First-principles data

| Crystal | Symmetry | System | Functional | Remark | Result | expt. |
|---|---|---|---|---|---|---|
| CuAgRbCsTe$_{2}$ | P-6m2 | 2:2 superlattice | DFT-r2SCAN | - | ΔE$_{f}$ -0.72 eV per atom | - |
| Cd$_{2}$Zn$_{2}$S$_{2}$SeTe | P-4 | 2:2 superlattice | DFT-r2SCAN | - | median optical transition energy E$_{med}$ 5.616 eV | - |
| AlTiW$_{2}$Ta$_{4}$ | P4/mmm | 1:1 superlattice | EAM (force field) | doubtful: it relaxed to a cell whose proportions differ from the given one's by over 8% | bulk elastic modulus 171 GPa | - |
| Hf2Pd2Ni2ZnGa | P-4m2 | 1 + 1 superlattice | MS2 | - | D(E) averaged from about 0.4 eV below to about 0.4 eV above E$_{F}$ 0.602 states/eV per atom | - |
| inverse Heusler CoFe$_{2}$Si | - | - | DFT-PBEsol | - | spectral reflectance at 589 nm 63.32 %; index of refraction n for 589 nm light 3.470; imaginary part of the refractive index at 589 nm 4.227; index of refraction n for 193 nm light 1.923; imaginary part of the refractive index at 193 nm 1.887 | - |
| Zn2Hg4TeSSe4 | Cm | 1 + 1 superlattice | MACE-MPA-0 (machine-learned potential) | - | V/N 28.6 Å³ per atom | - |
| NiGaV$_{6}$ | P-4m2 | 2:2 superlattice | DFT-PBEsol | - | ΔE$_{f}$ -0.19 eV per atom | - |
| Co$_{2}$FeSi | Fm-3m | - | PBEsol+DMFT | - | highest long-lived on-site d-electron moment in the paramagnetic (PM) phase 2.480 Bohr magnetons; max. instantaneous d moment 2.694 Bohr magnetons | - |
| AlFeCr$_{2}$ | Immm | - | DFT-PBEsol | - | V/N 11.3 Å³ per atom | - |
| Y$_{2}$H$_{2}$ClI$_{3}$ | P3m1 | - | HSE06+D3 | - | electron effective mass m* 0.89 m₀ | - |
| BiUTe | P4/nmm | - | DFT-HSE06 | doubtful: it includes the strain energy of another functional's geometry | ΔE$_{f}$ -1.01 eV per atom | - |
| NiO$_{2}$ | - | atomically thin sheet | HISS | - | electron affinity χ 6.82 eV | - |
| GaAlFe$_{2}$Co$_{4}$ | P4/mmm | 1:1 superlattice | DFT (LDA) | - | magnetic moment per atom 1.21 μB per atom | - |
| VNbAl$_{2}$O$_{8}$ | F-43m | 1:1 superlattice | BLYP | doubtful | electron effective mass m* 6.63 m₀ | - |
| Al$_{2}$GaInSb$_{2}$As$_{2}$ | P2 | 1:1 superlattice | DFT-PBEsol | - | V/N 21.6 Å³ per atom | - |
| BaKSb | P6$_{3}$/mmc | - | DFT-PBEsol | - | single-crystal elastic constant C44 16.46 GPa; ν (Hill average) 0.258; v$_{L}$ (polycrystal) 3.159 km s⁻¹; transverse wave speed c$_{T}$ in a polycrystalline solid 1.803 km s⁻¹; Debye temperature from elastic constants 178.4 K | - |
| GaAlFe$_{2}$Cr$_{4}$ | Pmmm | 1:1 superlattice | DFT-PBEsol | - | V/N 11.3 Å³ per atom | - |
| Zr$_{6}$CN$_{2}$ | P-31m | - | WC | doubtful: it includes the strain energy of another functional's geometry | ΔE$_{f}$ -1.11 eV per atom | - |
| ZnMgO$_{2}$ | P3m1 | 3:3 superlattice | DFT (LDA) | - | theoretical band-gap energy 1.42 eV | ZnMgO2 (alloy, P63mc): band gap = 4.5 eV (film) |
| Co2AsTe2 | - | sheet, two layers, parallel, Te over Co | r2SCAN+D3(BJ) | - | workfunction 4.73 eV | - |
| TiTa | P-3m1 | 4:4 superlattice | DFT-PBEsol | - | theoretical band-gap energy 0.00 eV | - |
| In$_{4}$AuAg | P4/mbm | 2:2 superlattice | vdW-DF-cx | doubtful: it includes the strain energy of another functional's geometry | ΔE$_{f}$ -0.10 eV per atom | - |
| Ti2Pd2SiGe | P21/m | 2 + 2 superlattice | AM05 | doubtful: it includes the strain energy of another functional's geometry | ΔE$_{f}$ -0.86 eV per atom | - |
| BiInAu$_{3}$Sb | Cmme | 2:2 superlattice | DFT-r2SCAN | - | ΔE$_{f}$ -0.07 eV per atom | - |
| Zr4In2AlGa | Cmmm | 1 + 1 superlattice | DFT-PBEsol | doubtful: differences from other cells or methods may come from unequal k-meshes, smearings or other settings | spectral reflectance at 589 nm 47.96 %; index of refraction n for 589 nm light 3.139; imaginary part of the refractive index at 589 nm 2.645; index of refraction n for 193 nm light 1.373; imaginary part of the refractive index at 193 nm 2.791 | - |
| RbTlF2 | Pmmn | 2 + 2 superlattice | rev-vdW-DF2 | - | theoretical band-gap energy 3.44 eV | - |
| HfS2 | P63/mmc | - | DFT (LDA) | - | D(E) averaged from about 0.4 eV below to about 0.4 eV above E$_{F}$ 0.271 states/eV per atom | - |
| CrZnN$_{2}$ | P6$_{3}$mc | - | PET-OMat-S (machine-learned potential) | - | Hill-averaged shear modulus G$_{H}$ 127.8 GPa; Hill Young's modulus E$_{H}$ 327.3 GPa; single-crystal elastic constant C11 487.4 GPa; single-crystal elastic constant C12 206.2 GPa; single-crystal elastic constant C13 61.54 GPa; single-crystal elastic constant C33 602.1 GPa | - |
| LuY | P-3m1 | 4:4 superlattice | DFT-HSE06 | - | ΔE$_{f}$ 0.00 eV per atom | - |
| W$_{5}$Mo$_{5}$Nb$_{2}$ | P2/c | 2:2 superlattice | DFT-r2SCAN | - | V/N 16.1 Å³ per atom | - |
| AlTlPSb | Pmm2 | - | DFT-PBEsol | - | V/N 28.1 Å³ per atom | - |
| SnCs$_{2}$GeI$_{6}$ | R3m | 2:2 superlattice | DFT-PBEsol | doubtful: the gap is so narrow that the bands may be inverted | electron effective mass m* 0.09 m₀ | - |